Within PBEsol, In₂AlAsSb₂ (space group I-4m2) is found to have a volume of 31 Å³/atom.
Within SCAN, Mg₅Co₉P₇ (space group P-6) (uniaxial [0001] strain of +2%, laterally clamped) is found to have a computed band gap of 0.0 eV.
Within r2SCAN, BaS (space group P63/mmc) is found to have a computed smallest direct gap of 2.731 eV. As measured, BaS (NaCl type, Fm-3m) has a smallest direct gap of 3.94 eV (single crystal, 2 K, direct gap at X point).
Ge4SeTe3 (space group C2/m) was studied in r2SCAN, where its energy of formation equals 0.0 eV/atom.
Within PET-OMAD-S+D3(BJ) (machine-learned potential), MgZnSe₂ (space group R3m) is found to have a lowest optical phonon at the zone centre (negative if imaginary) of 45.68 cm⁻¹.
orthorhombic calcium chloride (space group Pnnm) ((010) biaxial strain, ε = +1.2%) was studied in PET-OMAD-S (machine-learned potential), where its volume equals 28 Å³/atom. When unstrained CaCl2 (Pnnm) is measured, the volume is 28.09 Å³/atom (diffraction).
Hg₅S₂Se₂Te (space group I-4m2) (Imm2 configuration, 57% heteroatomic pairs) was studied in PBEsol, where its computed band gap equals 0.0 eV.
Within PBEsol, CaF2-type cobalt disilicide is found to have a density of states within about 0.2 eV of the Fermi level of 0.343 states/eV per atom, a mean Fermi velocity of 7.461 10⁵ m/s, a shear modulus (Hill average) of 72.98 GPa, a Young's modulus (Hill average) of 193.9 GPa, an elastic constant C11 of 258.3 GPa and an elastic constant C12 of 154.2 GPa. Experiment gives it a Young's modulus of 160 GPa, a C11 of 225 GPa (single crystal, 298 K, ultrasonic) and a C12 of 138 GPa (single crystal, 298 K, ultrasonic).